Calculated properties

SevenNet-0 (machine-learned potential) run on SrPbO3 (I4/mcm) finished: formation energy = -1.7 eV/atom [expt.: SrPbO3 (Pnma): formation enthalpy -949.4 kJ/mol (powder, 298.15 K, isoperibol solution calorimetry in 6M HCl)]
MACE-MPA-0 (machine-learned potential) run on Ga2ZnO4 (R3m) finished: formation energy = -1.8 eV/atom
r2SCAN+rVV10 run on Si4C3Ge (R3m) finished: density of states within about 0.2 eV of the Fermi level = 0.200 states/eV per atom
SCAN run on Ba2ZrSnS6 (P4/mmm) finished: density of states within about 0.2 eV of the Fermi level = 0.175 states/eV per atom
PW91 run on rock-salt zirconium nitride finished: elastic constant C44 = 122.6 GPa, Poisson's ratio (Hill average) = 0.247, longitudinal speed of sound in a polycrystal = 7.975 km/s, transverse speed of sound in a polycrystal = 4.620 km/s, elastic Debye temperature = 663.3 K [expt.: C44 138 GPa (rock salt), Poisson's ratio 0.22 (sound velocity), Debye temperature 515 K (calorimetric)]
PBEsol run on anatase HfO2 (I41/amd) finished: volume = 14 Å³/atom [expt.: HfO2 (P21/c): volume 11.53 Å³/atom (diffraction)]
PBEsol run on cubic rubidium selenide (remark: doubtful) finished: hole mass (harmonic mean over directions) = 2.342 m_e
PBE+D3(BJ) run on CdHg3Br8 (P-42m), +2% biaxial strain in the (001) plane finished: energy relative to the unstrained cell = 1.254 meV/atom, mean in-plane stress, positive in tension = 0.310 GPa
MACE-MPA-0 (machine-learned potential) run on LiZnC12 (P6/mmm), +1.6% biaxial strain in the (11-20) plane, other dimensions held (remark: doubtful: it relaxed to a cell whose proportions differ from the given one's by over 8%) finished: energy relative to the unstrained cell = 6.692 meV/atom, mean in-plane stress, positive in tension = 5.467 GPa
PET-MAD-S 1.6+D3(BJ) (machine-learned potential) run on BaCaTi2O6 (P4/mmm), +1.5% biaxial strain in the (001) plane finished: energy relative to the unstrained cell = 6.115 meV/atom, mean in-plane stress, positive in tension = 5.313 GPa
LDA run on Pb2SeS (P-4m2) finished: volume = 36 Å³/atom
LDA run on CrMoN2 (P-3m1), P-3m1 order with 25% unlike pairs (remark: doubtful: the cells may differ in a second way, such as a distortion that only some of them made, so their differences needn't come from the stated change) finished: volume = 9 Å³/atom
MACE-MPA-0 (machine-learned potential) run on Ag5CuSn2 (Pmm2) finished: lowest optical phonon at the zone centre (negative if imaginary) = 46.32 cm⁻¹
MACE-MPA-0+D3(BJ) (machine-learned potential) run on K2HgTiTe4 (I-42m), -4.5% biaxial strain in the (001) plane, other dimensions held (remark: without LO-TO splitting) finished: highest zone-center phonon = 254 cm-1
mBJ run on LaZrNO2 (Pmma) finished: hole mass (harmonic mean over directions) = 0.815 m_e
PBE run on SnGe2S3 (P3m1) finished: electron effective mass = 0.20 m_e
PBEsol run on In2GaSb3 (I-4m2) finished: elastic constant C44 = 29.01 GPa, Poisson's ratio (Hill average) = 0.286, Vickers hardness (empirical estimate) = 3.405 GPa, longitudinal speed of sound in a polycrystal = 3.650 km/s, transverse speed of sound in a polycrystal = 1.998 km/s, elastic Debye temperature = 207.7 K
GFN1-xTB (tight binding) run on GaAl2As3 (Imm2), at 6 GPa finished: volume = 21 Å³/atom
PBEsol run on CoCu2Al (P4mm) finished: formation energy = -0.2 eV/atom
PBEsol0 run on rock-salt lead telluride finished: calculated smallest direct gap = 1.362 eV [expt.: smallest direct gap 0.32 eV (rocksalt, 300 K, direct)]
r2SCAN run on W2MoCrN4 (P-3m1), -2% uniaxial strain along [0001] (remark: doubtful) finished: lattice constant a = 2.848 Å, lattice constant c = 10.87 Å, density = 12.44 g/cm³, mean distance to the nearest neighbour = 2.117 Å, shortest distance from N to its first shell of neighbours = 2.078 Å, longest distance from N to its first shell of neighbours = 2.214 Å
LDA run on titanium digermanide (Immm), on the lattice of TiSi2 finished: density of states at the Fermi level = 0.453 states/eV per atom, mean Fermi velocity = 6.472 10⁵ m/s
vdW-DF-cx run on WCr3O12 (Pm) finished: electron effective mass = 1.76 m_e
WC run on CsKWF6 (P42/mmc) (remark: doubtful) finished: density of states within about 0.4 eV of the Fermi level = 0.848 states/eV per atom